DFT results

At the r2SCAN meta-GGA level, SrCu8P4 [I4/m] shows a free-carrier plasma energy without interband screening of 3.50 eV, a minimum principal-axis bare plasma energy ħω_p,min of 2.81 eV, a lowest volume plasmon energy E<sub>p</sub> of 16.27 eV, a fraction of incident sunlight absorbed by an opaque specimen of 55 %, a fraction of daylight transmitted by a 10-nm-thick film of 33 % and a spectral width of the indefinite-permittivity range of 0.00 eV.
At the r2SCAN meta-GGA level, the 57Fe Mössbauer resonance in orthorhombic FeAl<sub>6</sub> [Cmcm, #63] shows a Fe isomer shift δ (vs. α-Fe) of 0.17 mm/s, a Mössbauer quadrupole splitting of iron of 0.35 mm/s, an electric field gradient V<sub>zz</sub> at Fe of 2.12 ×10²¹ V/m² and an EFG asymmetry parameter η at the Fe site of 0.10.
According to r2SCAN meta-GGA, tetragonal BiIn<sub>2</sub>S<sub>4</sub> [P4/nnc, #126] has an E<sub>g</sub> (r2SCAN, no SOC) of 2.32 eV.
According to HSE06 hybrid DFT, Sr2SiS4 [P21/m] has a calculated direct gap E<sub>g</sub>^dir of 4.16 eV and a calculated band gap with SOC of 3.95 eV. Measurements on it find a band gap of 4.35 eV (monoclinic P21/m, powder, diffuse reflectance).
At the r2SCAN meta-GGA level, MnCoGe [P-62m] shows an occupation n_3d per Mn atom of 5.7, an occupied Mn 3d band center relative to the Fermi level of -2.45 eV, an occupation n_3d per Co atom of 8.0, an occupied Co 3d band center relative to the Fermi level of -1.71 eV, an occupation n_4s per Ge atom of 1.5 and an occupied Ge 4s band center relative to the Fermi level of -9.45 eV.
According to r2SCAN meta-GGA, orthorhombic Sc<sub>2</sub>PdGa [Pmma, #51] has an occupation n_3d per Sc atom of 1.8, an occupied Sc 3d band center relative to the Fermi level of -2.07 eV, an occupation n_4d per Pd atom of 9.2, an occupied Pd 4d band center relative to the Fermi level of -3.58 eV, an occupation n_4s per Ga atom of 1.2 and an occupied Ga 4s band center relative to the Fermi level of -6.61 eV.
At the r2SCAN meta-GGA level, orthorhombic Cu<sub>5</sub>Au<sub>6</sub>Ge [Cmmm, #65] shows an electric field gradient V<sub>zz</sub> at Ge of -0.96 ×10²¹ V/m², an EFG asymmetry parameter η at the Ge site of 0.79, a Ge quadrupolar coupling magnitude of 4.57 MHz and a highest NQR transition frequency for Ge of 0.722 MHz.
According to r2SCAN meta-GGA, trigonal Nb<sub>3</sub>Fe<sub>8</sub>In [P3m1, #156] has a 4d-projected local density of states at the Fermi level per eV per niobium atom of 1.19, a 3d-projected local density of states at the Fermi level per eV per iron atom of 0.62, a 5s-projected local density of states at the Fermi level per eV per indium atom of 0.018 and a 5p-projected local density of states at the Fermi level per eV per indium atom of 0.26.
According to r2SCAN meta-GGA, MgRuGa5 [P4/mmm] has a ħω_p of 4.64 eV, an rms electron group velocity at E<sub>F</sub> of 6.83 ×10⁵ m/s, a product of resistivity and mean free path of 16.6 ×10⁻¹⁶ Ω m², a minimum plasma frequency of 4.60 eV, an ω<sub>p</sub>,max of 4.66 eV and a product of bulk resistivity and mean free path (ρ<sub>0λ</sub>) along the optimal axis of 16.4 ×10⁻¹⁶ Ω m².
At the r2SCAN meta-GGA level, trigonal Pt<sub>3</sub>AgAu<sub>2</sub> [P-3m1, #164] shows a real dielectric function ε<sub>1</sub>(633 nm) of -9.9 and an ε″(633 nm) of 18.
According to r2SCAN meta-GGA, Au2ZrAl [Fm-3m] has a ħω_p of 5.52 eV, an rms electron group velocity at E<sub>F</sub> of 8.62 ×10⁵ m/s and a product of resistivity and mean free path of 14.0 ×10⁻¹⁶ Ω m².
At the r2SCAN+rVV10 level, triclinic RbH<sub>2</sub>ICl<sub>8</sub> [P-1, #2] shows a CB effective mass m<sub>n</sub>* within the layers of 5.1 m0, an electron density-of-states effective mass of 6.1 m0, an effective density of states at the conduction band edge at room temperature of 3.8e+20 cm^-3, an energy separation to the next conduction band of 0.02 eV, an effective hole mass of 5.3 m0 and a hole eff. mass (in-plane) of 8.3 m0.